compound  space group  system  method  computed band gap [eV]  expt.
MgZnSe2  P3m1, no. 156  -1.6% biaxial strain in the (0001) plane  DFT (LDA)  1.49  -
Na2TaNbO6  R3, no. 146  -  HSE06@PBE  6.23  -
La3Rh2  R-3, no. 148  -  WC  0.00  -
Ag2YTe2F  Cmmm, no. 65  on the lattice of Na2YTe2F  MS2  0.00  -
NbNiAl2  Fm-3m, no. 225  at 4.5 GPa  DFT (PBE)  0.00  -
Pb2P2S7  C2, no. 5  +0.5% uniaxial strain along [001]  HSE06@PBE  2.39  -
BiAlO3  R3m, no. 160  at 2.5 GPa  PBE0@PBE  4.64  -
SnSi3Ge4  Amm2, no. 38  -2% biaxial strain in the (001) plane  GFN1-xTB (tight binding)  0.00  -
MgAl2ZrO6  I-42m, no. 121  at 5 GPa  GLLB-SC  5.46  -
MgCd2S2Se  P3m1  at 2 GPa  HSE06@PBE  1.91  -
Li3Au  Fm-3m, no. 225  -  revTPSS  0.00  -
hexagonal ZnS  -  -0.8% biaxial strain in the (0001) plane  revPBE  2.39  unstrained ZnS (2H, P63mc): band gap = 3.91 eV (2 K, gap at Gamma)
InGaN2  P3m1, no. 156  -0.5% uniaxial strain along [0001]  DFT (PBEsol)  0.24  In0.5Ga0.5N (alloy, wurtzite, P63mc): band gap = 1.75 eV (film, 295 K, optical absorption)
Sc3Ga2N5  C2/m, no. 12  -  hybrid DFT (HSE06)  2.29  -
WMoSe2Te2  P3m1, no. 156  -1.5% biaxial strain in the (0001) plane  hybrid DFT (HSE06)  0.98  -
Mg3CdO4  Pm-3m, no. 221  +2% biaxial strain in the (001) plane  HSE06@PBE  2.42  -
NaCl-type TlBr  -  -  DFT (PBEsol)  1.81  TlBr (CsCl type, Pm-3m): band gap = 2.7 eV (approximate)
Sb2Se3  Pnma  +1% uniaxial strain along [010]  DFT (LDA)  0.66  unstrained Sb2Se3 (orthorhombic, Pnma): band gap = 1.2 eV
Ga4P3As  Amm2, no. 38  +2.25% uniaxial strain along [100]  HSE06@PBE  1.90  GaP0.75As0.25 (alloy, F-43m): band gap = 2.12 eV (300 K, indirect, single-crystal epitaxial film, optical measurement)
Na3SbS4  I-43m, no. 217  -  HSE06@PBE  3.06  -
NbSi3C4  P3m1, no. 156  -  DFT (PBEsol)  0.00  -
Ge4S7Se  P3m1  -  DFT (PBEsol)  0.00  -
AlB3N4  P-43m  +4.5% uniaxial strain along [111]  DFT (PBEsol)  3.28  -
InAlNAs  R3m, no. 160  on the lattice of InGaNAs  DFT (PBE)  0.00  -
SnMgO2  -  freestanding sheet, +3% uniaxial strain along a shortest lattice vector  HSEsol  3.24  -
Cs2NaAlCl6  Fm-3m, no. 225  -2% biaxial strain in the (001) plane  PBE0@PBE  6.38  -
Al2SeS  P-6m2, no. 187  +4.5% biaxial strain in the (0001) plane, other dimensions held  PBE+D3(BJ)  1.18  -
TlPbI3  Pm-3m, no. 221  -  DFT (PBE)  1.42  TlPbI3 (Cmcm): band gap = 2.25 eV (single crystal)
zinc-blende GaP  F-43m  -  DFT (LDA)  1.40  band gap = 2.3 eV (zincblende, 300 K)
Ba2PbSnF8  P4mm, no. 99  -  PBE+D3(BJ)  3.45  -
rock-salt LaTe  -  -  WC+SOC  0.00  band gap = 0 eV (NaCl type, a metal, no gap)
Ga4AlPAs4  Cm, no. 8  +2.25% biaxial strain in the (001) plane  HSE06@PBE  1.38  -